DFT results

GFN1-xTB (tight binding) run on titanium(II) sulfide (No. 187), +0.8% (11-20) biaxial strain finished: volume = 16 Å³ per atom [experiment: unstrained TiS (R-3m): volume 14.86 Å³/atom (diffraction)]
mBEEF run on PbCd2SnTe4 (No. 47) finished: volume = 30 Å³ per atom
PET-MAD-S 1.6 (machine-learned potential) run on NaCuCdS2 (No. 156), under an applied pressure of 4.5 GPa finished: volume = 18 Å³ per atom
rev-vdW-DF2 run on TePCl (No. 156) finished: volume = 25 Å³ per atom
PET-MAD-S 1.6 (machine-learned potential) run on SrIr2P2 (No. 139), -3% axial strain in the [110] direction finished: volume = 19 Å³ per atom
r²SCAN+D3(BJ) run on C10H6Al2F4N4 (C2/m) finished: volume = 12 Å³ per atom
rVV10 run on C4H4TlI3N2 (No. 2), -1.5% axial strain in the [010] direction finished: volume = 20 Å³ per atom
MEAM (force field) run on MoPd4 (No. 87), +1% (001) biaxial strain finished: volume = 15 Å³ per atom
GGA-PBEsol run on MgScTi4Co6 (No. 139), under an applied pressure of 5 GPa finished: volume = 13 Å³ per atom
GGA-PBEsol run on PtNiSi (No. 129) finished: volume = 13 Å³ per atom
HSE06+D3 run on hafnium disulphide (No. 205) finished: volume = 20 Å³ per atom
r²SCAN run on Sc2In2Al3N7 (Cm) finished: volume = 11 Å³ per atom
GGA-PBEsol run on ScP (P63/mmc), started as wurtzite finished: volume = 22 Å³ per atom [experiment: ScP (Fm-3m): volume 18.74 Å³/atom (diffraction)]
r²SCAN run on AgIn2AsS4 (No. 31) finished: volume = 24 Å³ per atom
GGA-PBEsol run on bcc elemental silver, +1.2% axial strain in the [001] direction finished: volume = 17 Å³ per atom [experiment: unstrained Ag (Fm-3m): volume 16.87 Å³/atom (diffraction)]
r²SCAN run on nickel monosilicide (No. 12) finished: volume = 12 Å³ per atom [experiment: NiSi (Pnma): volume 12.15 Å³/atom (diffraction)]
MACE-MPA-0 (machine-learned potential) run on Pt2Al (No. 51), -3% (100) biaxial strain finished: volume = 15 Å³ per atom
MACE-MPA-0 (machine-learned potential) run on Pb3Cd2Te5 (No. 166) finished: volume = 33 Å³ per atom
GGA-PBEsol run on VNi7 (No. 187) finished: volume = 11 Å³ per atom
SOGGA run on PbSnSeTe (No. 10) finished: volume = 29 Å³ per atom
LDA run on ZrP2O6H2 (No. 164) finished: volume = 12 Å³ per atom [experiment: volume 12.89 Å³/atom (diffraction)]
HSE06 run on RbMoBr6 (No. 166) finished: volume = 36 Å³ per atom
mBEEF run on PdAgGa2 (P4/mmm) finished: volume = 15 Å³ per atom
GGA-PBEsol run on Hf2CoCu3Al2 (No. 156) finished: volume = 15 Å³ per atom
EDIP (force field) run on 27H-carborundum, +0.5% axial strain in the [11-20] direction finished: volume = 10 Å³ per atom [experiment: unstrained SiC (R3m): volume 10.35 Å³/atom (diffraction)]
MACE-MPA-0 (machine-learned potential) run on NbRuCo4 (No. 216) finished: volume = 12 Å³ per atom
r²SCAN+rVV10 run on Pb6SSeTe4 (Cm), -2% biaxial strain in the (100) plane finished: volume = 31 Å³ per atom
GFN1-xTB (tight binding) run on SnSi2 (No. 191) finished: volume = 17 Å³ per atom
r²SCAN run on Li8SnGeO8 (No. 38) finished: volume = 10 Å³ per atom
vdW-DF-C09 run on Ba2Ge2AsP3 (No. 5), -0.8% axial strain in the [001] direction finished: volume = 26 Å³ per atom
GGA-PBEsol run on zeta-diiron nitride finished: volume = 9 Å³ per atom [experiment: Fe2N (P-31m): volume 9.75 Å³/atom (diffraction)]
MS1 run on Cu8Sn (No. 139) finished: volume = 12 Å³ per atom